Calculations on CdHfO$_3$ (cadmium hafnate) (space group R$\bar{3}$) with DFT-PBEsol yield a CBM effective mass of 0.40 m₀.
Calculations on Sr$_2$SnO$_4$ (strontium orthostannate) (space group P2$_1$/c) (+1.6% uniaxial deformation along [010], cell otherwise fixed) with DFT (r2SCAN) yield a CBM effective mass of 0.41 m₀.
Measurements on InP (P63mc) find an electron mass of 0.078 m_e (nanostructure, along c, magneto-photoluminescence up to 29 T). With OFR2, we obtain for wurtzite indium phosphide (+0.75% shear, axes [0001] and [1$\bar{1}$00]) a CBM effective mass of 0.07 m₀.
With OFR2, we obtain for Ag2 Be1 F4 (space group I$\bar{4}$2m) a CBM effective mass of 0.55 m₀.